Simulation summary

1. ordered InP0.8As0.2 (#119), (001) plane strained biaxially by +1.5%, remaining dimensions unchanged: r²SCAN CBM effective mass 0.05 m_0
2. Tl4Ga4SSe7 (P3m1): r²SCAN (remark: doubtful: it includes the strain energy of another functional's geometry) formation energy per atom -0.42 eV per atom
3. ordered AlP0.2As0.8 (#160): r2SCAN+D3(BJ) hole effective mass m_h* harmonically averaged over directions 0.307 m_0
4. Ta4C3N (#221): PET-OMAD-S (machine-learned potential) lowest ω_opt(Γ) (< 0 if imaginary) -41.46 1/cm
5. CoAl (cobalt aluminide) (#198): WC calculated band gap 0.00 eV; vs experimental value: CoAl (Pm-3m): band gap = 0 eV (metallic, no gap)
6. half-Heusler BiPtLu (#216): WC density of states N(E) averaged over approximately E_F ± 0.2 eV 0.070 states/eV per atom
7. B1 sodium hydride: GW (G₀W₀@PBE) calculated smallest valence-to-conduction band gap at the same k-point 7.031 eV
8. α-cristobalite silicon dioxide (#92), under biaxial strain of -1.5% in the (001) plane: PET-OMAD-S (machine-learned potential) atomic volume 14.3 Å^3/atom; vs experimental value: unstrained SiO2 (P41212): volume = 14.36 Å³/atom (301 K, diffraction)
9. rock-salt titanium mononitride: GFN1-xTB (tight binding) K_0 236 GPa; vs experimental value: bulk modulus = 277 GPa
10. PdTaGe (#129): MACE-MPA-0 (machine-learned potential) atomic volume 16.6 Å^3/atom
11. SnCdZn2O4 (P1): SevenNet-l3i5 (machine-learned potential) atomic volume 14.9 Å^3/atom
12. zinc-blende cadmium telluride: GGA-PBE total energy with respect to the NaCl-type structure -179.9 meV atom⁻¹
13. CdCaCl4, free-standing 2D crystal, uniaxial ΔL/L_0 = -3% along the in-plane direction orthogonal to a shortest lattice vector: GGA-PBE lateral strain ε_lat (in-plane) 0.882 %
14. GeGa2Te4, sheet: GGA-PBE ⟨d_NN⟩ 2.800 Å, thickness t measured between outermost atomic centres 10.30 Å, cell length a 4.074 Å, avg. NN distance at the Ga site (6 neighbors) 2.887 Å
15. ReVMo2S8 (#25), under biaxial strain of -1.2% in the (010) plane: r2SCAN+D3(BJ) density of states N(E) averaged over approximately E_F ± 0.4 eV 0.395 states/eV per atom, strain energy 3.879 meV atom⁻¹, average in-plane stress (tensile positive) -2.909 GPa
16. ω-niobium metal: GGA-PBEsol atomic volume 17.8 Å^3/atom; vs experimental value: Nb (Im-3m): volume = 18.56 Å³/atom (diffraction)
17. ordered Sn0.5Ge0.5O2 (#65), (001) plane strained biaxially by +2%, remaining dimensions unchanged: rigid-ion Morse (force field) (remark: without LO-TO splitting) maximum zone-center phonon frequency (no LO-TO splitting) 860 1/cm
18. GaAuO2 (#156): SevenNet-0 (machine-learned potential) formation energy per atom -0.75 eV per atom
19. SnCo2CdO6 (#146): PET-OMat-S (machine-learned potential) single-crystal elastic constant C44 76.09 GPa
20. Ti2La3N3O4 (#119), [001] axis strained uniaxially by -1.5%: GGA-PBEsol atomic volume 13.0 Å^3/atom
21. α-quartz germania (#152): GGA-PBE atomic volume 14.3 Å^3/atom; vs experimental value: volume = 13.53 Å³/atom (diffraction)
22. Sc4YN5 (#166): PET-MAD-S 1.6 (machine-learned potential) Hill-averaged shear modulus G_H 154.0 GPa, VRH Young's modulus 360.1 GPa, single-crystal elastic constant C11 381.0 GPa, single-crystal elastic constant C12 81.60 GPa, single-crystal elastic constant C13 76.58 GPa, single-crystal elastic constant C33 401.4 GPa
23. WTi2ReS8 (P-6m2), +1.6% biaxial strain in the (0001) plane: r²SCAN net magnetic moment μ 0.07 μ_B/atom
24. GaBN2 (#156), under biaxial strain of -0.8% in the (0001) plane: MACE-MPA-0 (machine-learned potential) atomic volume 8.5 Å^3/atom
25. GaCr3O (#221): SCAN atomic volume 10.9 Å^3/atom
26. SnSeN2S (#119), [110] axis strained uniaxially by +1%: WC atomic volume 16.2 Å^3/atom
27. Fe2Mn (#65), under biaxial strain of +1% in the (001) plane: MEAM (force field) strain energy 2.258 meV atom⁻¹, average in-plane stress (tensile positive) 2.972 GPa
28. CuAl2 (#164), under biaxial strain of -2% in the (0001) plane: EAM (force field) lowest ω_opt(Γ) (< 0 if imaginary) 131.8 1/cm
29. ordered CoGe0.25Si0.75 (#146): PET-OMat-S (machine-learned potential) formation energy per atom -0.49 eV per atom
30. ordered K0.5Rb0.5SnI3 (#123): PBE+D3(BJ) lowest ω_opt(Γ) (< 0 if imaginary) -58.37 1/cm
31. lithium formate monohydrate (LiCH3O3), (001) plane strained biaxially by -1.5%, remaining dimensions unchanged: HSE06@PBE calculated band gap 7.21 eV
32. cubic cesium iodide, under biaxial strain of -1.2% in the (110) plane: GGA-PBE static relative permittivity 8.8; vs experimental value: unstrained CsI (Pm-3m): static permittivity = 6.59